First-principles data

We ran MS2 on hexagonal Fe12PbO19 (space group P6_3/mmc, no. 194) and found that its volume is 9.2 Å³/atom. Experimentally, it has a volume of 10.44 Å³/atom (diffraction).